{"compound": "orthorhombic NiGe", "space_group": "Pnma", "system": "(1 0 0) face, 5.3 Å thick", "method": "DFT (PBEsol)", "E_vac − EF [eV]": 4.5}
{"compound": "MoAl12 intermetallic", "space_group": "Im-3", "system": "(0 0 1) face, 7.5 Å thick", "method": "DFT (PBEsol)", "E_vac − EF [eV]": 4.1}
{"compound": "aluminum nitride (AlN)", "system": "(10-10) face, 8.1 Å thick", "method": "r²SCAN+D3(BJ)", "remark": "doubtful: it includes the strain energy of another functional's geometry", "surface energy per unit area [J/m²]": 2.6}
{"compound": "α-Co", "system": "(0001) face, 6.0 Å thick", "method": "DFT (PBE)", "average nearest-neighbour interatomic distance [Å]": 2.453, "separation of the film's two opposite outermost atomic planes [Å]": 3.970, "min. internuclear distance [Å]": 2.453}
{"compound": "cobalt nickel silicide (CoNi3Si8)", "space_group": "Pmmm", "system": "tin substitutional on silicon (next to 1 Co and 3 Ni), 1 out of 16", "method": "DFT (PBE)", "density of electronic states g(E) within roughly 0.4 eV on either side of the Fermi level [states/eV per atom]": 0.228}
{"compound": "tantalum vanadium selenide (Ta3VSe8)", "space_group": "C2/m", "method": "DFT (r2SCAN)", "density of electronic states g(E) within roughly 0.4 eV on either side of the Fermi level [states/eV per atom]": 0.401}
{"compound": "rutile SnO2", "space_group": "P4_2/mnm", "measured": "formation enthalpy = -580.8 kJ/mol (cassiterite, 298 K)", "method": "DFT (r2SCAN)", "formation enthalpy [eV/atom]": -1.9}
{"compound": "cubic Na3Bi", "system": "germanium substitutional on bismuth, 1 out of 8", "method": "PBE+D3", "substitution energy [eV]": 1.7}
{"compound": "lithium tantalum niobium oxide (Li2TaNbO6)", "space_group": "R3", "system": "neutral oxygen self-interstitial, 40-site supercell", "method": "HSE06@PBE", "calculated max. energy gap near EF [eV]": 4.939, "calculated energy gap between occupied and unoccupied states [eV]": 4.939}
{"compound": "scandium aluminum nitride (Sc3Al2N5)", "space_group": "C2/m", "system": "neutral vacant scandium site (site 1 of 2), 30-site supercell", "method": "DFT (PBEsol)", "avg. 1NN radial relaxation around the defect (+ outward, − inward) [Å]": 0.102, "max. displacement of host atoms [Å]": 0.185}
{"compound": "Ni2Cu2N", "space_group": "P4/mmm", "method": "DFT (PBEsol)", "remark": "doubtful", "density of electronic states g(E) within roughly 0.4 eV on either side of the Fermi level [states/eV per atom]": 0.677, "spin polarisation of the electronic states near the Fermi level [%]": -23.73}
{"compound": "AuGaSeTe", "space_group": "R3m", "system": "(11-20) face, 8.6 Å thick", "method": "DFT (PBEsol)", "average nearest-neighbour interatomic distance [Å]": 2.485, "separation of the film's two opposite outermost atomic planes [Å]": 7.583, "min. internuclear distance [Å]": 2.381}
{"compound": "GeBi2Te4", "space_group": "R-3m", "measured": "volume = 29.61 Å³/atom (diffraction)", "method": "r²SCAN+rVV10", "volume per atom [Å^3/atom]": 33}
{"compound": "mercury zinc sulfide (Hg3ZnS4)", "space_group": "Amm2", "method": "SevenNet-l3i5 (machine-learned potential)", "formation enthalpy [eV/atom]": -0.3}
{"compound": "NaLiCO3", "space_group": "C2/m", "method": "DFT (PBE)", "remark": "doubtful: it includes the strain energy of another functional's geometry", "Na2CO3–Li2CO3 mixing energy (C2/m endmembers as reference) [meV atom⁻¹]": 47.67}
{"compound": "MgScGaO4", "space_group": "R3m", "system": "Au substituting for Mg, 1 in 4", "method": "DFT (PBEsol)", "M_tot per cell [Bohr magnetons]": 0.978, "largest local spin magnetic moment μ_spin [Bohr magnetons]": 0.428}
{"compound": "Ga3Se2S", "system": "2D form", "method": "PBE0@PBE", "calculated bandgap [eV]": 3.4}
{"compound": "CrAsBr", "space_group": "P3m1", "system": "2D form, 4L", "method": "DFT-LDA", "largest local spin magnetic moment μ_spin [Bohr magnetons]": 2.538}
{"compound": "CaGeSi", "space_group": "R3m", "system": "(11-20) face, 7.8 Å thick", "method": "PBE+D3(BJ)", "density of electronic states g(E) within roughly 0.2 eV on either side of the Fermi level [states/eV per atom]": 0.356}
{"compound": "Ga3Al3As5Sb", "space_group": "P3m1", "system": "neutral As vacancy (site 2 of 5), 48-atom cell", "method": "DFT (PBEsol)", "remark": "doubtful", "M_tot per cell [Bohr magnetons]": 0.333, "largest local spin magnetic moment μ_spin [Bohr magnetons]": 0.022}
{"compound": "InGaAs2", "space_group": "P3m1", "system": "neutral In-on-Ga antisite, 36-atom cell", "method": "PBE+D3", "calculated energy gap between occupied and unoccupied states [eV]": 0.000}
{"compound": "Bi3SbSe3Te3", "space_group": "Cm", "system": "(0 1 0) face, 8.5 Å thick", "method": "PET-OMAD-S (machine-learned potential)", "surface energy per unit area [J/m²]": 0.4}
{"compound": "TaSi2", "space_group": "P3112", "system": "neutral C interstitial, 27-atom cell, Ta-rich", "method": "MACE-MPA-0 (machine-learned potential)", "formation energy [eV]": 3.4}
{"compound": "Sn2SiGeO8", "space_group": "Imm2", "method": "DFT (PBEsol)", "formation enthalpy [eV/atom]": -2.0}